Simulation summary

HfRh5 (space group Cmmm) by LDA → density of states within about 0.2 eV of the Fermi energy 1.155 states/eV per atom
GaYCl6 (space group R-3, rhombohedral) by SevenNet-0 (machine-learned potential) (remark: without LO-TO splitting) → maximum zone-center phonon frequency (no LO-TO splitting) 300 cm-1
Nb2Ti2Ge3 (space group R-3m, rhombohedral) by OFR2 → heat of formation -0.27 eV atom⁻¹
PbMg2 (space group Fm-3m, cubic) by PBEsol → volume per atom 26.4 Å3/atom [measured: volume 26.38 Å³/atom (293 K, diffraction)]
PdCrO4 (space group Cmmm), spins parallel by HSE06 → maximum site-projected spin moment 1.995 μ_B
Cl (space group I-43m, cubic) by PET-OMat-S+D3(BJ) (machine-learned potential) → volume per atom 45.8 Å3/atom [measured: Cl (Cmce): volume 28.86 Å³/atom (113 K, diffraction)]
Cr3Zn (space group Cmmm) by PBEsol → computed bandgap energy 0.00 eV
Zr3Ba4Se10 (space group I4/mmm, tetragonal) by HSE06 → computed minimum vertical band gap 1.078 eV
Pb2SeS (space group P4/mmm), +1.5% shear strain between [001] and [110] by OFR2 → computed bandgap energy 0.29 eV [measured: unstrained PbS0.5Se0.5 (alloy, Fm-3m): band gap 0.33 eV (300 K)]
LiH4PCO3 (space group P21/c, monoclinic), -1.2% uniaxial deformation along [010] by HSE06+D3(BJ) → computed bandgap energy 7.68 eV
Pd3Ag5 (space group P2/m, monoclinic) by r2SCAN+rVV10 → density of states within about 0.2 eV of the Fermi energy 0.335 states/eV per atom
PdRuGe2Si2 (space group R-3m, rhombohedral) by r²SCAN → density ρ 6.911 g/cm3, average nearest-neighbor distance 2.502 Å, lattice constant a 4.098 Å, unit-cell parameter c 20.26 Å, average Pd-site bond length (8 nearest neighbors) 2.531 Å
TiTaC (space group R3m, rhombohedral) by PBEsol → volume per atom 13.2 Å3/atom
Zn3Sn5 (space group Pmmm) by PBEsol → heat of formation 0.11 eV atom⁻¹
Ni8WV (space group Pmmm, orthorhombic) by r²SCAN → heat of formation -0.01 eV atom⁻¹
TaNiCo2 (space group P4/mmm) by PBEsol → density ρ 12.72 g/cm3, average nearest-neighbor distance 2.531 Å, lattice constant a 3.644 Å, unit-cell parameter c 3.514 Å, average Ta-site bond length (12 nearest neighbors) 2.546 Å